Computed values

Q: What does DFT (r2SCAN) give for the beryllium tin lead antimonide Be2SnPbSb4 (I-4)?
A: The DOS within ~0.2 eV of E_F is 0.064 states/eV per atom.

Q: What does DFT (LDA) give for Sb2Te3 (P2_1/m)?
A: The atomic volume is 32.3 Å3/atom.
In experiments on Sb2Te3 (R-3m), the volume is 31.97 Å³/atom (302 K, diffraction).

Task: estimate the PBEsol+SOC result for the plutonium germanide Pu3Ge (P4mm).
Answer: DOS within ~0.4 eV of E_F 2.782 states/eV per atom, maximum site-projected spin moment 4.247 μB and largest magnitude of the atomic orbital moment μ_L 1.768 μB

Task: estimate the DFT (r2SCAN) result for Mg3BN3 (P4/mmm) (uniaxial strain ∥ [001]: +1.5%).
Answer: calculated energy gap 0.77 eV